DFT results

Task: estimate the PBEsol result for B₅PAsSb₃ in R3m.
Answer: calculated smallest direct gap 1.000 eV

Q: What does HSE06 give for ordered In₀.₆Ga₀.₄As₀.₂Sb₀.₈ in R3m (ε_[0001] = -1.5%, uniaxial)?
A: The calculated smallest direct gap is 0.204 eV, the energy relative to the unstrained cell is 2.027 meV/atom and the uniaxial stress, positive in tension is -1.391 GPa.

Q: What does HSE06 give for gamma-TeO₂ in P2₁2₁2₁?
A: The calculated smallest direct gap is 4.470 eV.
Experimentally, TeO2 (alpha-TeO2 (paratellurite), P41212) has a smallest direct gap of 3.79 eV (powder, diffuse reflectance spectroscopy).

Task: estimate the PBEsol result for LuGaAl₂O₆ in R3m.
Answer: calculated smallest direct gap 2.808 eV

Task: estimate the HSE06+D3(BJ) result for HfSnS₄ in P3̄m1 (under biaxial strain of +1% in the (0001) plane).
Answer: calculated smallest direct gap 2.611 eV

Q: What does LDA (VWN) give for Sc₂AlN₃ in Immm (10 GPa)?
A: The calculated smallest direct gap is 1.391 eV.

Task: estimate the LDA result for Rb₂LiIrO₆ in Fm3̄m.
Answer: calculated smallest direct gap 0.186 eV

Task: estimate the DD-r2SCANH result for Be₃ZnSe₄ in P4̄3m (10 GPa).
Answer: calculated smallest direct gap 3.846 eV

Task: estimate the HISS result for SiC in P3m1.
Answer: calculated smallest direct gap 4.482 eV
In the lab, SiC (cubic, F-43m) shows a smallest direct gap of 6.0 eV (300 K).

Q: What does HSE06 give for CdHgS2 in I-42d?
A: The calculated smallest direct gap is 1.212 eV.

Q: What does DSH give for 3R-MoS2 in R3m (+3% uniaxial strain along [0001], other dimensions held)?
A: The calculated smallest direct gap is 2.197 eV.

Q: What does PBEsol give for Bi₂Ge₂O₇ in C2/m?
A: The calculated smallest direct gap is 1.929 eV.

Q: What does HSE06 give for Ca₂Zn₂OSe₂F₂ in I4/mmm?
A: The calculated smallest direct gap is 3.701 eV.

Task: estimate the DD-RSH-CAM result for Rb₂MgSiTe₄ in I4̄2m.
Answer: calculated smallest direct gap 2.747 eV

Task: estimate the PBEsol+SOC result for Ge₅Si in P3m1 (ε_[0001] = -0.8%, uniaxial).
Answer: calculated smallest direct gap 0.253 eV

Q: What does BLYP give for ordered MgS₀.₂₅Se₀.₇₅ in Pm3̄m (ε_[110] = -0.8%, uniaxial)?
A: The calculated smallest direct gap is 1.919 eV.

Q: What does GLLB-SC give for Li2TiN2 in P-3m1 (on the lattice of Li2HfN2)?
A: The calculated smallest direct gap is 2.564 eV.

Task: estimate the PBEsol result for anatase-type ZrO2 in I41/amd.
Answer: calculated smallest direct gap 4.103 eV
Experimentally, ZrO2 (monoclinic, P21/c) has a smallest direct gap of 5.3 eV (electron energy loss spectroscopy).

Task: estimate the DD-r2SCANH result for CaMgS2 in R-3m.
Answer: calculated smallest direct gap 5.440 eV

Task: estimate the HSE06 result for tetragonal SrHfO3 in I4/mcm (+1.5% biaxial strain in the (110) plane).
Answer: calculated smallest direct gap 5.560 eV
Experimentally, SrHfO3 (Pnma) has a band gap of 6.1 eV (film, spectroscopic ellipsometry).

Task: estimate the M06-SX result for RbSrCO₃F in P6̄m2 (under biaxial strain of -1% in the (101̄0) plane).
Answer: calculated smallest direct gap 6.213 eV

Q: What does r2SCAN-L give for CsSiTe₃ in P1̄?
A: The calculated smallest direct gap is 1.372 eV.

Q: What does LDA give for O in C2/m?
A: The calculated smallest direct gap is 1.263 eV.

Task: estimate the DD-RSH-CAM result for ordered CdGe₀.₅Si₀.₅N₂ in I4̄ (in the unit cell of Zn₂GeSiN₄).
Answer: calculated smallest direct gap 4.359 eV

Task: estimate the PBEsol result for scheelite-type YVO₄ (ε_[001] = -1%, uniaxial).
Answer: calculated smallest direct gap 2.769 eV
In the lab, unstrained YVO4 (I41/amd) shows a band gap of 3.5 eV (host of activated phosphor).

Q: What does HSE06 give for Ca2LaTaO6 in R-3?
A: The calculated smallest direct gap is 5.597 eV.

Task: estimate the TASK result for ordered In₀.₂₅Al₀.₇₅As₀.₅Sb₀.₅ in R3m (3 GPa).
Answer: calculated smallest direct gap 1.728 eV

Q: What does M08-HX give for Hf₂SnS₆ in P3̄m1?
A: The calculated smallest direct gap is 5.079 eV.

Q: What does r2SCAN give for chalcopyrite CuBS₂ (under biaxial strain of +2% in the (110) plane)?
A: The calculated smallest direct gap is 2.037 eV.
When unstrained CuBS2 (I-42d) is measured, the band gap is 3.61 eV (powder, UV-Vis diffuse reflectance).

Task: estimate the DD-r2SCANH result for Ba2HfOS3 in Immm.
Answer: calculated smallest direct gap 3.130 eV

Q: What does B1WC give for ordered Sn₀.₅Ge₀.₅O₂ in Cmmm (under biaxial strain of +3% in the (001) plane)?
A: The calculated smallest direct gap is 2.301 eV.

Task: estimate the LDA result for HgF in I4/mmm (2 GPa).
Answer: calculated smallest direct gap 2.454 eV